Simulation summary

Ba2IrO5 (Pnma) | DFT-r2SCAN | cell volume per atom 15.1 Å3/atom
Hf0.75Zr0.25SiO4 (I41/amd), randomly substituted solid solution | DFT-r2SCAN | cell volume per atom 10.8 Å3/atom
Cd0.625V0.375S (P63mc), random alloy | r2SCAN+rVV10 | cell volume per atom 23.2 Å3/atom
2H-CuAlO2 (P63/mmc) | DFT-r2SCAN | cell volume per atom 9.9 Å3/atom; vs expt.: volume 9.99 Å³/atom (diffraction)
BiSc6S4 (Cmcm) | DFT-r2SCAN | cell volume per atom 19.7 Å3/atom
Mg0.375Zn0.625SiN2 (Pna21), randomly substituted solid solution | DFT-r2SCAN | cell volume per atom 10.4 Å3/atom
chalcopyrite ZnGeP2 | DFT-r2SCAN | cell volume per atom 19.9 Å3/atom; vs expt.: volume 20.05 Å³/atom (diffraction)
YSBr (Pmmn) | r2SCAN+rVV10 | cell volume per atom 29.1 Å3/atom
C10H10O5Pb (P-1) | r2SCAN+rVV10 | cell volume per atom 9.6 Å3/atom
SnSi (Si fraction 0.033) (Fd-3m), randomly substituted solid solution | DFT-r2SCAN | cell volume per atom 34.8 Å3/atom
InF (Pbcm) | r2SCAN+rVV10 | cell volume per atom 18.8 Å3/atom
MgSeS (S fraction 0.889) (F-43m), randomly substituted solid solution | r2SCAN+rVV10 | cell volume per atom 22.9 Å3/atom